Calculated properties

Calculations on Na2HfO3 (space group C2/m) with DFT-r2SCAN yield an average volume per atom of 12.2 Å^3/atom.

Calculations on AuHf18Sn5O48 (space group P2) with DFT-r2SCAN yield an average volume per atom of 12.2 Å^3/atom.

Experiment gives KPb2Cl5 (P21/c) a volume of 27.44 Å³/atom (diffraction). Calculations on KPb2Cl5 (space group P21/c) with DFT-r2SCAN yield an average volume per atom of 27.8 Å^3/atom.

Calculations on Sc12Zr3N16 (space group Im-3m) with DFT-r2SCAN yield an average volume per atom of 11.9 Å^3/atom.

With r2SCAN+rVV10, we obtain for Sr5Bi2Te2 (space group R3) an average volume per atom of 36.9 Å^3/atom.

Calculations on TlInGe4Se6S4 (space group I-4) with r2SCAN+rVV10 yield an average volume per atom of 33.5 Å^3/atom.

With DFT-r2SCAN, we obtain for BaSc2TiRu2Ge (space group P4/nmm) an average volume per atom of 21.0 Å^3/atom.

Calculations on Ti4W6O25 (space group Cmcm) with DFT-r2SCAN yield an average volume per atom of 17.1 Å^3/atom.

With DFT-r2SCAN, we obtain for Sr3LaAl8 (space group R3m) an average volume per atom of 23.1 Å^3/atom.

Calculations on Cu4Zn (space group I4/mmm) with optB86b-vdW yield an average volume per atom of 12.1 Å^3/atom.

Calculations on Pd5Be4Se (space group I4/mmm) with DFT-PBEsol yield an average volume per atom of 12.6 Å^3/atom.

Calculations on Pb2Si2O7 (space group C2) with DFT-r2SCAN yield an average volume per atom of 13.3 Å^3/atom.

As measured, SnTe (Fm-3m) has a volume of 31.55 Å³/atom (diffraction). With r2SCAN+rVV10, we obtain for SnTe (space group P63/mmc) an average volume per atom of 32.0 Å^3/atom.

With DFT-r2SCAN, we obtain for SrY4Si3O13 (space group P1) an average volume per atom of 12.6 Å^3/atom.

Calculations on Ti2TaFe6AlSi2 (space group Immm) with r2SCAN+rVV10 yield an average volume per atom of 11.7 Å^3/atom.

Calculations on LiCuGa2O4 (space group Pc) (non-spin-polarized) with DFT-HSE06 yield an average volume per atom of 11.4 Å^3/atom.

Calculations on Ni2Sn5 (space group P4/nmm) with DFT-r2SCAN yield an average volume per atom of 21.4 Å^3/atom.

Calculations on FeCo2 (space group I4/mmm) with DFT-r2SCAN yield an average volume per atom of 11.2 Å^3/atom.

Calculations on Ac4Co3WO12 (space group P21/c) with r2SCAN+U yield an average volume per atom of 13.4 Å^3/atom.

With r2SCAN+U, we obtain for Li2GaRhTi2O8 (space group P212121) an average volume per atom of 10.3 Å^3/atom.

With DFT-r2SCAN, we obtain for Ca4UON4 (space group I4/m) an average volume per atom of 14.7 Å^3/atom.

Calculations on Ge5Si67As6 (space group Cm) with DFT-HSE06 yield an average volume per atom of 20.6 Å^3/atom.

Measurements on NaNbO3 (Pbcm) find a volume of 11.88 Å³/atom (diffraction). With DFT-r2SCAN, we obtain for NaNbO3 (space group P-1) an average volume per atom of 15.2 Å^3/atom.

With rev-vdW-DF2, we obtain for InSb3O6(PO4)2 (space group R-3m) an average volume per atom of 13.4 Å^3/atom.